Calculated properties

Crystal & Space group & Case & Functional & Remark & Result & experiment \\
\hline
YAH (YAlO$_3$) & - & - & SevenNet-0 (machine-learned potential) & - & volume 12 Å³/atom & volume 12.34 Å³/atom (diffraction) \\
ordered Cd$_{0.5}$Zn$_{0.5}$Se & No. 156 & on the lattice of CdZnS2 & Stillinger-Weber (force field) & - & bulk modulus 92 GPa & - \\
NiCr2Se4 & Fd-3m & - & PET-OMat-S (machine-learned potential) & without LO-TO splitting & highest zone-center phonon frequency 264 cm-1 & - \\
ZrWO$_5$ & No. 6 & +2% biaxial strain in the (001) plane & DFT-r2SCAN & doubtful & energy relative to the unstrained cell 9.490 meV/atom & - \\
ZrGe2N4 & R3m & - & WC & - & theoretical smallest direct gap 0.861 eV & - \\
alpha2-Ti$_3$Al & - & +1.2% shear strain between [0001] and [1-100] & DFT-PBEsol & - & lowest optical phonon at the zone centre (negative if imaginary) 142.2 cm⁻¹ & - \\
Zn$_2$Cd$_3$Sn$_3$O$_8$ & No. 5 & - & SevenNet-0+D3(BJ) (machine-learned potential) & - & formation energy -1.2 eV/atom & - \\
willemite-II Si3N4 & I-43d & - & SevenNet-0+D3(BJ) (machine-learned potential) & - & formation energy -1.2 eV/atom & Si3N4 (β, P63): formation enthalpy -852 kJ/mol \\
GeSn5C2 & R3m & - & PET-MAD-S 1.6 (machine-learned potential) & - & volume 22 Å³/atom & - \\
Ba2Au3Sc3O8 & R32 & - & DFT-PBE & - & mean electron effective mass 0.63 m_e & - \\
GaTaO$_4$ & No. 152 & - & MACE-MPA-0 (machine-learned potential) & - & volume 18 Å³/atom & - \\
HfSn$_3$O$_8$ & No. 21 & - & DFT-PBEsol & - & density 6.631 g/cm³; mean distance to the nearest neighbour 2.055 Å; lattice constant a 5.639 Å; lattice constant b 10.44 Å; lattice constant c 5.639 Å; mean distance from the Sn site to its 6 nearest neighbours 2.073 Å & - \\
SnCSi$_2$O$_8$ & No. 6 & - & MACE-MPA-0 (machine-learned potential) & - & formation energy -1.7 eV/atom & - \\
ordered ZnS$_{0.25}$Se$_{0.25}$Te$_{0.5}$ & No. 156 & - & PET-OMAD-S (machine-learned potential) & without LO-TO splitting & highest zone-center phonon frequency 313 cm-1 & - \\
cubic perovskite BaFeO$_3$ & - & spins ferromagnetic & DFT-PBEsol & - & net magnetic moment 0.7 μB/atom & BaFeO3 (cubic perovskite, Pm-3m): saturation moment per atom 0.7 μB (powder, in a saturating field, magnetisation) \\
ordered In$_{0.6}$Ga$_{0.4}$P & No. 160 & - & r²SCAN+D3(BJ) & - & theoretical smallest direct gap 1.028 eV & - \\